platinum zinc lead antimonide (Pt3ZnPbSb) (P1) was studied in SevenNet-l3i5 (machine-learned potential) (remark: doubtful: it relaxed to a cell whose proportions differ from the given one's by over 8%), where its volume equals 20.2 Å³ per atom.
Within r2SCAN, palladium copper germanide (Pd4Cu3Ge) (I4/mmm) is found to have a volume of 13.5 Å³ per atom.
thallium mercury tin sulfide (Tl2HgSnS4) (C2) was studied in r2SCAN, where its volume equals 27.5 Å³ per atom.
Within r2SCAN, the U-Re compound URe2 (Cmcm) (+2% equibiaxial strain in (001)) is found to have a volume of 18.2 Å³ per atom. In the lab, unstrained URe2 (Cmcm) shows a volume of 18.12 Å³/atom (diffraction).
Within vdW-DF2, SnBrI (Pnma) is found to have a volume of 40.1 Å³ per atom.
zirconium hafnium palladium silicide (Zr2HfPdSi4) (Pm) ([100] axis strained uniaxially by +1.2%) was studied in MACE-MPA-0 (machine-learned potential), where its volume equals 17.0 Å³ per atom.
iron palladium manganese nitride (FePdMn2N) (P4/mmm) was studied in TM (remark: doubtful), where its volume equals 11.9 Å³ per atom.
the Al-Mo-Cu compound Al3Mo2Cu (P4/mmm) (-2% equibiaxial strain in (001)) was studied in HSE06, where its volume equals 14.5 Å³ per atom.
the Ba-Al-Sn compound Ba2Al7Sn (P-4m2) was studied in r2SCAN, where its volume equals 24.6 Å³ per atom.
iron gallium sulfide (FeGa2S4) (P-3m1) (treated as non-magnetic) was studied in rev-vdW-DF2, where its volume equals 18.7 Å³ per atom. In the lab, FeGa2S4 (P-3m1) shows a volume of 19.91 Å³/atom (diffraction).
C8H8I4 (P21/c) was studied in PET-MAD-S 1.6+D3(BJ) (machine-learned potential), where its volume equals 15.1 Å³ per atom.
Within LDA, alpha-N (Pa-3) (at 0.5 GPa) is found to have a volume of 14.7 Å³ per atom.
Within r2SCAN, Mo5Ni2 (C2/m) is found to have a volume of 14.3 Å³ per atom.
Within GFN1-xTB (tight binding), In8N7Sb (P-4m2) is found to have a volume of 18.6 Å³ per atom.
Within PBEsol, CuGeF4 (C2/c) is found to have a volume of 13.1 Å³ per atom.
Within r2SCAN+D3(BJ), strontium bismuth oxide (SrBi2O4) (C2/m) is found to have a volume of 17.9 Å³ per atom.
C7H10O5 (P1) (1 GPa) was studied in rVV10, where its volume equals 7.9 Å³ per atom. In experiments on C7H10O5 (P1) at ambient pressure, the volume is 8.71 Å³/atom (100 K, diffraction).
WMoRuCo5 (C2) (-2.4% uniaxial strain along [010]) was studied in HSE06, where its volume equals 11.4 Å³ per atom.
PbCaSeO6 (P312) was studied in HSE06, where its volume equals 13.2 Å³ per atom.
Pt3Sn2S5Se5 (P3m1) was studied in r2SCAN+D3(BJ), where its volume equals 21.8 Å³ per atom.
Within MACE-MPA-0+D3(BJ) (machine-learned potential), rubidium scandium telluride (RbSc5Te8) (C2/m) ([100] axis strained uniaxially by +2%) is found to have a volume of 30.5 Å³ per atom.
PdSn (Pnma) (+0.8% uniaxial strain along [010]) was studied in PBEsol, where its volume equals 19.0 Å³ per atom. Experimentally, unstrained PdSn (Pnma) has a volume of 18.74 Å³/atom (diffraction).
CO2 (Pbcn) (1.5 GPa) was studied in vdW-DF2, where its volume equals 13.3 Å³ per atom. Experiment gives CO2 (Pa-3) at ambient pressure a volume of 14.82 Å³/atom (150 K, diffraction).
tin oxide (Sn3O4) (P21/c) (+3% equibiaxial strain in (100)) was studied in rev-vdW-DF2, where its volume equals 17.5 Å³ per atom.
the Pd-Ga compound Pd2Ga (C2/m) was studied in r2SCAN, where its volume equals 14.7 Å³ per atom. In experiments on Pd2Ga (Pnma), the volume is 14.54 Å³/atom (diffraction).
purple plague (AuAl2) (Fm-3m) (-1% biaxial strain in the (111) plane) was studied in LDA, where its volume equals 17.5 Å³ per atom. In the lab, unstrained AuAl2 (Fm-3m) shows a volume of 18.00 Å³/atom (diffraction).
Within r2SCAN+D3(BJ), C2N2Se (Cmce) (6 GPa) is found to have a volume of 15.7 Å³ per atom. In the lab, C2N2Se (Pbca) at ambient pressure shows a volume of 18.94 Å³/atom (200 K, diffraction).
Within r2SCAN+D3(BJ), ordered TiBr2.5Cl0.5 (Amm2) is found to have a volume of 27.5 Å³ per atom.
SnAl2GaIrSc3Ge (Ima2) was studied in HSE06, where its volume equals 18.4 Å³ per atom.
Within r2SCAN, yttrium tungsten sulfide (Y6WS12) (R-3) (-0.8% equibiaxial strain in (0001)) is found to have a volume of 23.1 Å³ per atom.
Within r2SCAN, the Ni-Ag-Cu compound NiAgCu6 (P2/m) (2.5 GPa) is found to have a volume of 11.9 Å³ per atom.
the Mo-Rh compound MoRh (Pmma) was studied in PBEsol, where its volume equals 14.3 Å³ per atom.